First-principles data

MS-PBEl predicts that FeZr2Ga2 in P4/mbm has a volume of 17.5 A^3/atom.
PET-OMat-S (machine-learned potential) predicts that Ta₅Cr₃ in P4/mmm has a frequency of the lowest Γ-point optical mode (negative values denote imaginary frequencies) of 38.97 cm⁻¹.
evGW0@r2SCAN gives InGa₃BP₅ in R3m (-2.25% biaxial strain in the (11-20) plane, other dimensions held) a computed energy band gap of 0.94 eV.
PBEsol+D3(BJ) predicts that CH5NO2 in Pc (at 4 GPa) has a computed direct band gap of 4.387 eV.
HSE06 predicts that SnPb2STe2 in C2/m (Immm order) has a volumetric mass density of 7.264 g cm⁻³ and a ⟨dNN⟩ of 3.070 Å.
PBEsol gives Mg2ScO4 in I4/mmm a volume of 12.2 A^3/atom.
SevenNet-l3i5 (machine-learned potential) predicts that lanthanum ferrite in Imma (+0.8% biaxial strain in the (001) plane) has a volume of 12.7 A^3/atom. When unstrained LaFeO3 (Pnma) is measured, the volume is 12.10 Å³/atom (50 K, diffraction).
r²SCAN gives YAlGeO5 in Pbam (+2.25% shear strain between [100] and [001]) an E_strained − E_unstrained of 1.908 meV/atom and a shear stress of 2.550 GPa.
PET-OMat-S (machine-learned potential) gives Cr₂TaWN₄ in P3m1 a formation energy per atom of -0.51 eV per atom.
HSE06 gives Ge₄TeF₆ in R3 a computed energy band gap of 1.96 eV.
r²SCAN gives RuInO₄ in P2₁/c (+1.5% biaxial strain in the (001) plane) a mean density of states in a window of roughly ±0.4 eV centred on EF of 0.201 states/eV per atom, a DOS spin polarization near EF of 52.80 %, a maximum local spin moment of 1.978 Bohr magnetons, an E_strained − E_unstrained of 3.877 meV/atom and an average in-plane stress (tensile positive) of 3.798 GPa.
r²SCAN gives RhSn4 in P3121 (+2% biaxial strain in the (11-20) plane, other dimensions held) a mean density of states in a window of roughly ±0.4 eV centred on EF of 0.301 states/eV per atom, an E_strained − E_unstrained of 10.37 meV/atom and an average in-plane stress (tensile positive) of 3.406 GPa.
PBEsol gives Pb₃Hg₅Se₈ in P3m1 (on the lattice of Pb3Hg5S8) (remark: doubtful: the gap is so narrow that the bands may be crossed or inverted) a computed direct band gap of 0.062 eV.
PBEsol gives Ag₄AlSnSb₂ in P4̄m2 a formation energy per atom of 0.09 eV per atom.
LDA gives Sc₆SnGeN in F4̄3m a mean density of states in a window of roughly ±0.2 eV centred on EF of 1.020 states/eV per atom.
r²SCAN gives Ni2Al3 in P63/mmc (at 6 GPa) a volume of 13.9 A^3/atom.
rev-vdW-DF2 predicts that CuP₂MoSe₆ in C2 has a volume of 22.6 A^3/atom.
DD-RSH-CAM gives CaSnCl4 in C2/m (on the lattice of CaSnBr4) a computed direct band gap of 5.435 eV.
PBEsol gives CsLiZnF6 in P-31c a formation energy per atom of -2.00 eV per atom.
r2SCAN+SOC gives InBiSe₂ in Pm (remark: doubtful: it includes the strain energy of another functional's geometry) a ΔE relative to the R3m ordered structure (40% unlike pairs) of 19.80 meV/atom.
HSE06 gives Zr₄InBi in Cmmm a computed energy band gap of 0.00 eV.
LDA predicts that Zr₆ZnBi₂ in P6̄2m has a mean density of states in a window of roughly ±0.2 eV centred on EF of 0.584 states/eV per atom.
M06-SX gives MgHg3S4 in R3m (+1.6% biaxial strain in the (0001) plane) a computed direct band gap of 1.055 eV.
r²SCAN predicts that RbCdCl₂Br in P4/mmm has an orientationally averaged effective hole mass (harmonic average) of 0.566 mₑ, a modulus of rigidity (Hill average) of 15.04 GPa, an isotropic Young's modulus in the Voigt–Reuss–Hill (VRH) scheme of 39.28 GPa, a C11 of 63.36 GPa and a C12 of 21.62 GPa.
PBEsol gives cubic barium titanate (+1.5% shear strain between [001] and [110]) an E_strained − E_unstrained of 1.097 meV/atom and a shear stress of 1.877 GPa.
r²SCAN gives a freestanding sheet of Sn₂PtS₆ a formation energy per atom of -0.51 eV per atom.
vdW-DF-cx gives Ba₂GeSe₂S₂ in P2₁/m (on the lattice of Ba2SiSe2S2) an average electron effective mass of 0.57 mₑ.
AM05 predicts that Ti₂AuAg in Pmm2 has a mean density of states in a window of roughly ±0.2 eV centred on EF of 1.151 states/eV per atom, a Fermi velocity averaged over the Fermi surface of 2.570 10⁵ m/s, a DOS spin polarization near EF of 5.37 % and a maximum local spin moment of 0.707 Bohr magnetons.
rev-vdW-DF2 gives SnClI in Pnma (+0.5% uniaxial strain along [010]) a computed energy band gap of 2.30 eV.
PBEsol gives CrNbN₂ in Cm a magnetic moment of 0.00 μB/atom.
MS0 predicts that Ag₂Al in Pmmn (-0.5% biaxial strain in the (001) plane) has a mean density of states in a window of roughly ±0.2 eV centred on EF of 0.306 states/eV per atom.
PBEsol predicts that Cd₃MnS₃Se in P4/mmm (remark: not the ground state) has a magnetic moment of 0.61 μB/atom.